Crystal, Space group, Case, expt., Method, Result
V2GeO, Cmmm, -, -, DFT-PBE, electronic DOS in a window of about ±0.2 eV centered on the Fermi energy 0.708 states/eV per atom; mean carrier speed at the Fermi energy 3.032 10⁵ m/s
Cu4SiCO6, C2, external pressure of 4 GPa, -, PET-OMat-S (machine-learned potential), cell volume per atom 13.5 Å³ per atom
face-centered cubic titanium, -, -, Ti (P63/mmc): volume = 17.64 Å³/atom (diffraction), PET-OMAD-S (machine-learned potential), cell volume per atom 16.7 Å³ per atom
WMoSe4, P-6m2, -, -, rVV10, cell volume per atom 21.5 Å³ per atom